Calculated properties

Compound; Space group; System; Functional; Remark; Volume per atom [Å^3/atom]; experiment
Pt3TeSSe4; P3m1; -; DFT (LDA); doubtful: it relaxed to a cell whose proportions differ from the given one's by over 8%; 19.4; -
Nb4W; I4/m; -; DFT-r2SCAN; -; 17.5; -
CoCu3Al6; P3m1; -; DFT-PBEsol; -; 14.2; -
CoNiSi4; Pmmn; -3% biaxial strain in the (100) plane; MACE-MPA-0 (machine-learned potential); -; 12.7; -
Zr4MoGa3; I4/mcm; under an applied pressure of 4 GPa; DFT-HSE06; -; 18.2; -
CuFeS2; P-4m2; -; DFT-r2SCAN; doubtful; 16.3; volume = 18.03 Å³/atom (diffraction)
ZnSiSbAs; I2_12_12_1; -; DFT-PBEsol; -; 24.2; -
HfCoNiSi3; R3m; biaxial ε∥ = +1%, (0001) plane; DFT-r2SCAN; -; 14.5; -
Gd2S3-type Y2O3; Pnma; under an applied pressure of 7.5 GPa; DFT-HSE06; -; 12.2; Y2O3 (Ia-3) at ambient pressure: volume = 14.87 Å³/atom (diffraction)
TiPtGe; P4/nmm; +0.75% biaxial strain in the (001) plane; DFT-r2SCAN; -; 18.6; -
MgCo2BiO6; R3; at 16 GPa; DFT-PBEsol; -; 9.3; -
Ba2SnGeO6; P4/mmm; -; optB86b-vdW; -; 13.3; -